DFT results

Within DD-r2SCANH, C9H3Cl2NO2S (C2/c) is found to have a calculated lowest direct bandgap of 5.210 eV. Within r2SCAN, Rb2MgPo2 (Ibam) is found to have a D_calc of 4.627 g/cm3, a nearest-neighbor distance averaged over all atoms of 3.250 Å, an a-axis length of 7.939 Å, a length of lattice vector b of 15.11 Å, a unit cell dimension c of 7.339 Å and a Mg-site bond length averaged over the 4 nearest neighbours of 2.901 Å. In experiments on unstrained CaAuSb (P63/mmc), the volume is 23.85 Å³/atom (diffraction). Within r2SCAN, CaAuSb (P63mc) (+1.6% biaxial strain in the (10-10) plane) is found to have a V/N of 25.8 A^3/atom. Within HSE06, SnIn2GeP4 (Fmm2) is found to have a calculated band gap of 0.00 eV.